DFT results

## Cd3SeTe2 (space group #156), -3.6% [0001] uniaxial strain
GW (G0W0 from PBE) results
computed band gap: 1.02 eV

## CdCl2 (cadmium chloride) (space group #166), +1.5% (0001) biaxial strain
r²SCAN+D3(BJ) results
lowest optical phonon at the zone centre (negative if imaginary): 137.2 cm⁻¹

## HfZr3S8 (hafnium zirconium sulfide) (space group #115)
PBE0@PBE results
computed band gap: 2.63 eV

## TiMoCo6 (space group P-6m2)
DFT-r2SCAN results
volume: 11.1 Å³/atom

## Ti-Ta-Nb-Co compound TiTaNbCo9 (space group #38), -1% [100] uniaxial strain
SevenNet-0 (machine-learned potential) results
energy relative to the unstrained cell: 0.317 meV/atom
uniaxial stress, positive in tension: -0.827 GPa

## HfSe2 (space group P63mc), on the lattice of HfS2
PBE+D3(BJ) results
elastic constant C33: 117.8 GPa
elastic constant C44: 23.10 GPa
Poisson's ratio (Hill average): 0.278

## InGaO3 (indium gallium oxide) (space group #161)
revPBE results
volume: 11.9 Å³/atom
measured: InGaO3 (P63/mmc): volume 11.42 Å³/atom (diffraction)

## orthorhombic GeS (space group Pnma)
rVV10 results
bulk modulus: 30 GPa
measured: bulk modulus 40.7 GPa (alpha-SnS type)